First-principles data

1. BaCa2Si (I4/mcm, tetragonal): r2SCAN meta-GGA ΔH_f -0.22 eV per atom
2. GeSi2O6 (C2, monoclinic): r2SCAN meta-GGA ΔH_f -2.59 eV per atom
3. InSeCl (Cm): HSE06+D3 atomic volume 25.1 Å^3/atom
4. FrHBr2 (C2/m): DFT (PBEsol) total magnetic moment per atom 0.00 μB per atom
5. Cs2GaBiH2 (Imm2): r²SCAN+rVV10 with independent particles and r²SCAN+rVV10's gap electronic contribution to the relative permittivity at the independent-particle level 6.92, polarization anisotropy of the absorption onset 0.42 eV
6. ScWTcOs (Pmma, orthorhombic): r2SCAN meta-GGA ΔH_f -0.31 eV per atom
7. ThCr2Si2-type ScCo2Si2, element: Sc: r²SCAN+rVV10, harmonic r2SCAN frequency of the lowest optical mode at Γ (negative values denote imaginary frequencies) 198 cm-1, highest q = 0 phonon frequency from the analytic part of the r2SCAN dynamical matrix 497 cm-1, DFT (r2SCAN) frequency of the lowest-lying period-doubling lattice mode (imaginary taken as negative) 120 cm-1, largest imaginary phonon frequency (r2SCAN, given as negative, 0 if none) 0 cm-1, phonon cutoff frequency from r2SCAN 497 cm-1, ⟨ω_ph⟩ (r2SCAN) 287 cm-1
8. Mg2Pd (Pnma, orthorhombic): r²SCAN, for the best-conducting or the mean polarisation lowest plasmon energy ħω_p (highest-conductivity or averaged polarization) 9.51 eV
9. YCCl (C2/m, monoclinic): r²SCAN+rVV10 signed spin polarisation of the current (majority +, minority −) 0.0 %, Fermi velocity (RMS average) 7.04 10⁵ m/s, product of bulk resistivity and electron mean free path 23.9 10⁻¹⁶ Ω m², ρ_0λ along the optimal transport axis 12.8 10⁻¹⁶ Ω m², ħω_p (largest principal component) 5.49 eV, plasma frequency averaged over directions in the layer plane 4.80 eV
10. KPH2Se2 (C2/c): r²SCAN+rVV10 bulk modulus B_0 9 GPa
11. Na2MgP (P4/nmm): r²SCAN+rVV10 energy width ΔE of the transparent range above the lowest plasmon resonance 0.20 eV, hyperbolic window width ΔE 0.90 eV, CIELAB chroma 6, L* 61, red–green coordinate a* -6, b* value 2
12. CdSnTeO6 (P312, trigonal): r²SCAN+rVV10 m_h* along the heaviest direction 5.33 m0, splitting between the top two valence bands at the VBM 0.23 eV, minimum energy separation to the next conduction band for states near the CBM 4.18 eV, smallest energy separation to the next band among states near the valence band maximum 0.01 eV, energy separation between the CBM and the opposite-spin conduction band edge 0.00 eV, absolute VBM offset between spin channels 0.00 eV
13. Cs2TeS2 (Cmc21, orthorhombic): r²SCAN+rVV10 largest squared coupling factor of the longitudinal thickness mode 6.8 %, piezoelectric charge coefficient d_33 along the direction of its maximum 14.7 pC/N, e_33,max 0.41 C/m2, maximum e31,f 0.17 C/m2, maximum piezoelectric voltage constant g_33 177.7 mV m/N, maximum piezoelectric energy-harvesting FOM (e31,f)²/(ε_0ε_r) 0.4 GPa
14. Na2BeH4 (P21/m, monoclinic): the Bethe-Salpeter equation (on r²SCAN's bands, from G0W0's gap) calculated excitation energy of the lowest bright exciton (using the G0W0 quasiparticle gap) 6.54 eV
15. L12 ScGa3 (Pm-3m, cubic): anisotropic Eliashberg theory in PBEsol superconducting critical temperature T_c (anisotropic Migdal–Eliashberg) 1.7 K [expt.: superconducting temperature 2.1 K (give or take 0.2, by magnetisation, heat capacity and resistivity, on a single crystal)]
16. Rb2LiYF6 (Fm-3m, cubic): HSE06 hybrid DFT calculated bandgap energy 9.22 eV
17. Zr2SnSb3 (P-4m2): PBEsol, fully quasi-harmonic mean linear thermal expansion coefficient at room temperature (full QHA, PBEsol) 11.6 ppm/°C
18. TiMoRe2 (Fm-3m, cubic): time-dependent LDA main EELS peak energy (TDDFT) 25.4 eV
19. SrCaSi (P4/nmm): r²SCAN with independent particles and r²SCAN's gap, where absorption reaches 1 per μm (remark: by direct transitions alone, 0.13 eV above the indirect gap) photon energy at α = 1 × 10⁴ cm⁻¹ 0.74 eV
20. Li3AgS2 (Ibam): r²SCAN+rVV10 electron effective mass for density of states calculations 0.67 m0, electron effective mass in the lightest direction 0.42 m0, largest principal value of the conduction-band effective mass tensor 0.44 m0, energy separation to the next conduction band at the CBM 0.65 eV, hole DOS mass 0.64 m0, m_h* along the lightest direction 0.35 m0
21. LiAlO2 (lithium aluminium oxide) (P4/nmm, tetragonal): r²SCAN+rVV10 (remark: without LO-TO splitting) ω_max(Γ) 942 cm-1
22. BaCaAs2 (P-62m): r²SCAN+rVV10 density 4.38 g cm⁻³, formation energy with respect to competing phases 35 meV per atom, E_coh 3.90 eV per atom
23. TiSnF6 (R-3): r²SCAN+rVV10 ΔH_f -3.19 eV per atom
24. Li2GaAlO4 (P21, monoclinic): the Bethe-Salpeter equation (on r²SCAN's bands) BSE binding energy of the lowest singlet exciton 0.732 eV, energy separation from S_1 to the first bright excitonic state 0.000 meV, splitting between the lowest singlet and the first non-dark singlet 0.000 meV, total oscillator strength f_tot of the first bright exciton 2.28 per nm³, oscillator strength f of the lowest-energy bright exciton, maximized over light polarization 6.8 per nm³, E(S_1) − E(T_1) 224.1 meV